DFT results

Task: estimate the GGA-PBEsol result for the (0001) surface of C40 NbSi2 [P6422] (13.1 Å film).
Answer: electronic DOS in a window of about ±0.2 eV centered on the Fermi energy 0.647 states/eV per atom

Task: estimate the GGA-PBEsol result for a Sb substitutional in t-Te (3.7% Sb).
Answer: a 4.342 angstrom, c 5.862 angstrom, average bond length at the dopant site (2 nearest neighbors) 2.916 angstrom and volumetric strain based on volume per atom -0.375 %

In the lab, CuLa2O4 (Fmmm) shows a volume of 13.65 Å³/atom (diffraction).
Q: What does MACE-MPA-0 (machine-learned potential) give for CuLa2O4 [Fmmm]?
A: The volume per atom is 15 Å³ per atom.

Q: What does GGA-PBE give for Pd on the Cu site in CuBa2O2Cl [R-3m] (1 in 4)?
A: The net magnetic moment of the simulation cell (spin only) is 1 μB and the highest spin moment of any atom is 0.472 μB.

Task: estimate the SevenNet-0+D3(BJ) (machine-learned potential) result for SnK4SiO6 [P21/m].
Answer: mixing energy relative to K2SnO3 and K2SiO3 in the Pnma structure 39.92 meV atom⁻¹

Experimentally, ZrN (Fm-3m) has a = 4.56 Å (NaCl type) and a density of 7.32 g/cm³ (cubic, 293 K).
Q: What does GGA-PBE give for rock-salt ZrN?
A: The a is 4.584 angstrom, the crystallographic density Dx is 7.255 g/cm³, the average nearest-neighbor distance is 2.292 angstrom and the min. internuclear distance is 2.292 angstrom.

Task: estimate the GGA-PBE result for neutral Si on the W site (site 1 of 4) in W4Ge3Si5 [Pm] (24-atom cell).
Answer: electronic DOS in a window of about ±0.4 eV centered on the Fermi energy 0.296 states/eV per atom

Task: estimate the MACE-MPA-0 (machine-learned potential) result for a neutral vacant O site (site 1 of 5) in Zn4MgO5 [R3m] (30-atom cell, from the pure elements).
Answer: E_f 4.8 eV

Task: estimate the LDA result for Y4AsPSe3 [P-6m2].
Answer: volume per atom 26 Å³ per atom

Task: estimate the AM05 result for the (100) TaTiGeSi3 surface [C2] (8.4 Å film).
Answer: electronic DOS in a window of about ±0.2 eV centered on the Fermi energy 0.567 states/eV per atom

Q: What does r²SCAN give for K2OsBr6 [Fm-3m] (remark: doubtful: the result may have an error that comes from the set-up or the analysis)?
A: The electronic DOS in a window of about ±0.4 eV centered on the Fermi energy is 0.393 states/eV per atom.

Q: What does vdW-DF-cx give for neutral H at an interstitial site in In [R-3m] (27-atom cell)?
A: The electronic DOS in a window of about ±0.4 eV centered on the Fermi energy is 0.449 states/eV per atom.